Simulation summary

formula, symmetry, system, theory, remark, theoretical band gap [eV], experiment
monoclinic Ag3VO4, -, (001)-plane biaxial strain: +3%, r2SCAN meta-GGA, -, 1.20, -
monoclinic Li2SO4, -, -2.25% uniaxial strain parallel to [010], HSE03, -, 7.89, -
Gd2O3, P-4m2, -, GGA-PBEsol, -, 1.22, Gd2O3 (Ia-3): band gap 5.4 eV (at an unstated temperature)
B2NP, P-6m2, at 3 GPa, LDA (VWN), -, 0.34, -
SnGeSi5C5, Cm, (001)-plane biaxial strain: -1%, r2SCAN meta-GGA, -, 0.00, -
AgMg2GaSe4, Pmn21, +3.6% biaxial strain in the (010) plane, HSE06@PBE, -, 2.17, -
Ni6GaAl, P4/mmm, at 4.5 GPa, GGA-PBEsol, -, 0.00, -
ordered In0.5Ga0.5P0.5As0.5, Pmm2, -, DFT-LDA, doubtful: the gap is so narrow that the bands may be crossed or inverted, 0.12, -
zinc-blende AlSb, -, -, GW (G0W0 from PBEsol), -, 1.71, band gap 1.65 eV (zincblende)
Si2GeN4, P2_1/m, +1% uniaxial strain parallel to [010], GFN1-xTB (tight binding), -, 3.69, -
2H-WSe2, P63/mmc, -, HSE06@PBE, -, 1.26, band gap 1.2 eV (layer-type)
ordered Hf0.5Zr0.5O2, Pc, -, GGA-PBEsol, -, 3.90, -
TiMo2ReS8, P-6m2, [11-20]–[1-100] shear strain: +3%, rev-vdW-DF2, -, 0.00, -
Pt6InSb, P4/mmm, -, vdW-DF-cx, -, 0.00, -
NaNbS2, P6_3/mmc, -, GGA-PBEsol, -, 0.56, -
ordered LiTa0.5Nb0.5O3, R-3, -, HSE06@PBE, -, 4.82, -
willemite-II Si3N4, I-43d, [001]–[110] shear strain: +2.25%, HSE06@PBE, -, 5.38, unstrained Si3N4 (amorphous): band gap 5.0 eV (stoichiometric)
BAlSb2, P3m1, -, HSE03, -, 0.00, -
WMoIrPt, Pmm2, +1% uniaxial strain along [001], SCAN, -, 0.00, -
anatase-type ZrO2, I41/amd, "+1% uniaxial strain along [001], other dimensions held", HSE06@PBE, -, 5.91, unstrained ZrO2 (phase not stated): band gap 5.8 eV
wurtzite GaP, -, -0.8% uniaxial strain parallel to [0001], GGA-PBEsol, -, 1.22, "GaP (P63mc): band gap 2.19 eV (nanostructure, film, 10 K, photoluminescence excitation)"
Cr3MnSe4, P2/m, +2.4% uniaxial strain along [100], RPBE, -, 0.00, -
HfSSe, -, two-dimensional crystal, DFT-LDA, -, 0.78, -
ordered Cd0.5Zn0.5S, R3m, -, GGA-PBEsol, -, 1.25, -
Hf2TiVO8, C2/m, (001)-plane biaxial strain: -0.8%, GGA-PBEsol, -, 0.00, -
orthorhombic BaH2, -, -2.4% uniaxial strain parallel to [100], HSE06@PBE, -, 3.45, -
ordered Mg0.25Cd0.25Zn0.5O, Cm, -, PW91, -, 0.93, -
KTaS3, R3m, -, r2SCAN meta-GGA, -, 0.78, -
Na2TiMoO6, R3, -, HSE06 hybrid DFT, -, 3.25, -
ordered WS1.5Te0.5, Imm2, -, PBE+D3(BJ), -, 0.72, -
HfZr2GeO8, Amm2, -, HSEsol, -, 4.18, -
Ba2OsAlO6, Fm-3m, -, HSE06 hybrid DFT, not the ground state, 1.76, -